Simulation summary

When the (110) face of CuMoO₄ (copper molybdate) in Cmcm, no. 63 (14.4 Å thick layer) is calculated with r2SCAN, the total magnetic moment per atom is 0.28 μB per atom.

When Sr2IrO4 in I4/mmm is calculated with HSE06, the total magnetic moment per atom is 0.14 μB per atom. Experimentally, Sr2IrO4 (I41/acd) has a saturation moment per atom of 0.0071 μB (polycrystal, 5 K, weak ferromagnet, value at 70 kOe, magnetometry).

We ran HSE06 on the Fe₄IrAl₅ (110) surface in P4/mmm, no. 123 (8.2 Å thick layer) and found that its total magnetic moment per atom is 1.05 μB per atom.

We ran HISS on the LaTa₂Fe₃ (110) surface in P4/mmm, no. 123 (6.4 Å thick layer) and found that its total magnetic moment per atom is 0.85 μB per atom.

When PbCuF₄ in C2/m, no. 12 is calculated with optPBE-vdW, the total magnetic moment per atom is 0.17 μB per atom.

When the WCo (112̄0) surface in R3̄m, no. 166 (8.0 Å thick layer) is calculated with optB88-vdW, the total magnetic moment per atom is 0.32 μB per atom.

We ran PBEsol on the (110) surface of PuRu in Pm-3m (7.0 Å film) (remark: doubtful) and found that its total magnetic moment per atom is 2.14 μB per atom.

When the Sr₂MnO₃Cl (100) surface in P4/nmm, no. 129 (9.6 Å thick layer) is calculated with r2SCAN, the total magnetic moment per atom is 0.57 μB per atom.

When Co5PdCu2O2 in I4/mmm is calculated with r²SCAN-L, the total magnetic moment per atom is 0.64 μB per atom.

We ran SCAN+rVV10 on BaSrNiF₆ in P3m1, no. 156 and found that its total magnetic moment per atom is 0.22 μB per atom.

When Ti₄Fe₂As₃ in Amm2, no. 38 is calculated with PBEsol+SOC, the total magnetic moment per atom is 0.30 μB per atom.

When the PtNiF₂ (112̄0) surface in R3̄m, no. 166 (4.2 Å thick layer) is calculated with r2SCAN (remark: doubtful), the total magnetic moment per atom is 0.57 μB per atom.

When the Co₂Pt₂NiAl (010) surface in C2/m, no. 12 (7.4 Å thick layer) is calculated with vdW-DF-cx, the total magnetic moment per atom is 0.67 μB per atom.

We ran HSE06 on a (10-10) film of TaCrAlC (about 8 Å thick (on the ordered crystal's own axes)) and found that its total magnetic moment per atom is 0.58 μB per atom.

When Cm3CdO4 in Pm-3m is calculated with HSEsol (remark: not the ground state), the total magnetic moment per atom is 2.71 μB per atom.

When DyVO4 in I41/amd is calculated with r²SCAN+SOC, the total magnetic moment per atom is 0.83 μB per atom.

We ran r2SCAN on the (110) surface of RuRhCo in I4mm (9.3 Å film) and found that its total magnetic moment per atom is 0.87 μB per atom.

We ran vdW-DF2 on the (100) surface of Ti2VSi2 in P4/mbm (9.6 Å film) and found that its total magnetic moment per atom is 0.16 μB per atom.

We ran r2SCAN on the (010) surface of W2MoVO8 in Cmmm (6.8 Å film) (remark: doubtful) and found that its total magnetic moment per atom is 0.08 μB per atom.

When the (110) surface of ErAg2In in Fm-3m (4.9 Å film) is calculated with r2SCAN, the total magnetic moment per atom is 0.68 μB per atom.

When a (101)-oriented film of CrAl₄ (approximately 12 Å in thickness, {215}-oriented with respect to the parent tetragonal axes) is calculated with vdW-DF-cx (remark: doubtful), the total magnetic moment per atom is 0.13 μB per atom.

When LaYMo2O8 in I-4m2 is calculated with HISS, the total magnetic moment per atom is 0.17 μB per atom.

We ran PBE0-1/3 on CrGaS3 in Cmc21 and found that its total magnetic moment per atom is 0.60 μB per atom.

We ran LDA on the (110) surface of TiCoNiCu in P4mm (6.3 Å film) and found that its total magnetic moment per atom is 0.08 μB per atom.

When the Y₂CoAg (110) surface in P4/mmm, no. 123 (7.1 Å thick layer) is calculated with PBEsol, the total magnetic moment per atom is 0.00 μB per atom.

We ran HSE06 on the (11-20) surface of Ru2CoNi2Al3 in R3m (10.2 Å film) (remark: doubtful: the cells may be in different spin or electronic states, so their differences needn't come from the stated change) and found that its total magnetic moment per atom is 0.48 μB per atom.

When the monoclinic gadolinium niobate (110) surface (14.4 Å thick layer) is calculated with PBEsol, the total magnetic moment per atom is 1.17 μB per atom.

When the (110) surface of Ru2CoNi2Al5 in P4/mmm (6.2 Å film) is calculated with HSE06, the total magnetic moment per atom is 0.06 μB per atom.

We ran PBEsol on V₃Cr₂Al₂ in R3̄m, no. 166 and found that its total magnetic moment per atom is 0.18 μB per atom.

When CoPt₃ in R3̄m, no. 166 is calculated with r²SCAN+rVV10, the total magnetic moment per atom is 0.77 μB per atom. When Co0.25Pt0.75 (Pm-3m) is measured, the saturation moment per atom is 0.7 μB.

When the V₂TiO₅ (001) surface in Cmcm, no. 63 (14.6 Å thick layer) is calculated with HSE06, the total magnetic moment per atom is 0.50 μB per atom.

We ran HSE06 on the (100) surface of RhCo2 in P4/nmm (5.2 Å film) and found that its total magnetic moment per atom is 1.80 μB per atom.